Simulation summary

ZrZnGa2 (space group P4/mmm) / r2SCAN / cell volume per atom 16.5 Å3/atom
Ca35WN12Te18 (space group P1) / r2SCAN+rVV10 / magnetic moment per atom 0.00 μ_B/atom
Ga$_{2}$Y$_{4}$O (space group No. 139) / r2SCAN / enthalpy of formation -1.32 eV/atom
Sn$_{5}$La (space group No. 123) / r2SCAN+rVV10 / enthalpy of formation -0.33 eV/atom
Ca$_{3}$SeO$_{6}$ (space group No. 148) / r2SCAN / mass density 4.03 g/cc / energy relative to competing phases 28 meV per atom / E$_{coh}$ 4.93 eV/atom
CdSiN$_{2}$ (space group No. 33) / HSE06 with spin-orbit coupling where it matters, averaged at 300 K, over all directions / average hole effective mass (HSE06) 1.07 m₀
BiSnTi$_{6}$ (space group No. 200) / r2SCAN / mass density 6.89 g/cc / energy relative to competing phases 2 meV per atom / E$_{coh}$ 4.47 eV/atom / DOS at the Fermi level 0.97 per eV per atom
InNaTe$_{2}$ (space group No. 140) / an optimally tuned hybrid (PBE-based, with a spin-orbit correction) / computed optimally tuned hybrid-functional separation between the lowest direct gap and the fundamental gap 0.30 eV
Al$_{3}$CuTi$_{2}$ (space group No. 166) / r2SCAN / enthalpy of formation -0.44 eV/atom
TiGe4O10 (space group P-1) / r2SCAN / rigidity modulus 141 GPa / Young's modulus E 355 GPa
Cu$_{3}$AsS$_{4}$ (space group No. 215), (331) slab / r2SCAN / E$_{surf}$ 0.33 J/m²
SrCu2GeS4 (space group P3221) / HSE06 / computed lowest direct bandgap 2.51 eV / computed E$_{gap}$ with SO coupling 2.39 eV; vs experiment: SrCu2GeS4 (trigonal): band gap 2.8 eV
SbSiTe3 (space group R-3) / HSE06 / magnetic moment per atom 0.00 μ_B/atom
Ta$_{12}$Ca$_{7}$SrO$_{38}$ (space group No. 146), (01$\bar{1}$2) slab / r2SCAN / E$_{surf}$ 1.05 J/m²
Nb6InAl (space group Pm-3), (312) surface / r2SCAN / E$_{surf}$ 2.15 J/m²
Bi4MnFe3O12 (space group P1) / HSE06 / computed E$_{gap}$ with SO coupling 2.60 eV
Ca3Tl5 (space group Cmcm) / r2SCAN+rVV10 / computed E$_{g}$ 0.00 eV
RhMnNd$_{2}$O$_{6}$ (space group No. 14) / r2SCAN / cell volume per atom 12.0 Å3/atom
V$_{2}$Ni$_{2}$O$_{7}$ (space group No. 14) / r2SCAN+U / computed E$_{g}$ after Li filling 1.05 eV
Cu$_{3}$TeS$_{3}$Cl (space group No. 160) / r2SCAN / cell volume per atom 20.0 Å3/atom; vs experiment: volume 20.34 Å³/atom (293 K, diffraction)
ordered Mg$_{0.25}$Cd$_{0.75}$S (space group No. 31) / G₀W₀@r2SCAN (with r2SCAN's spin-orbit coupling added) / computed lowest direct G₀W₀ quasiparticle gap including SOC 3.17 eV / computed difference between the direct and fundamental band gaps (G0W0+SOC) 0.00 eV
CaFe2O4-type Ho$_{2}$BaO$_{4}$ / r2SCAN / hydrogenic donor binding energy 45.58 meV / effective Bohr radius of a hydrogenic donor 8.8 Å / effective static dielectric constant seen by a point charge 17.7
Cu3Au-type Pt$_{3}$Ti, (111) slab / RPBE (remark: on (111), O next to Ti, H to Pt and Ti) / ΔE‡(H$_{2}$O* dissociation, RPBE) 0.52 eV / H$_{2}$O dissociation TS energy (RPBE) -0.016 eV
Cu2FeSnSe4 (space group I-42m), (112) surface / r2SCAN (remark: may be polar) / E$_{surf}$ 0.38 J/m²
ordered Ga$_{0.75}$Al$_{0.25}$P (space group No. 215), Se-for-P substitution (Se$_\text{P}$) / a hydrogen-like model (on r2SCAN's band mass) (remark: a hydrogen-like estimate) / donor level below the CBM (HSE06) 0.04 eV / ionisation energy of the defect's deepest level with respect to the nearer band edge (HSE06) 0.04 eV
Ga3O3N (space group Ima2) / r2SCAN / mass density 6.27 g/cc / energy relative to competing phases 68 meV per atom / E$_{coh}$ 4.73 eV/atom
FeAg$_{18}$N$_{6}$Se$_{5}$O$_{18}$ (space group No. 143) / r2SCAN / cell volume per atom 14.7 Å3/atom
arsenopyrite-type RhSb$_{2}$ / HSE06 / computed lowest direct bandgap 0.27 eV / computed E$_{gap}$ with SO coupling 0.15 eV
AlGa$_{2}$AsTe$_{3}$ (space group No. 1), (100) slab / r2SCAN / E$_{surf}$ 0.49 J/m²
Cd$_{7}$CaO$_{8}$ (space group No. 187) / HSE06 / computed E$_{gap}$ with SO coupling 1.32 eV
SnRhCuS$_{4}$ (space group No. 74) / r2SCAN+rVV10 / bulk modulus B$_{0}$ 101 GPa
Rb2Pb2O3 (space group I213) / HSE06 / computed lowest direct bandgap 2.58 eV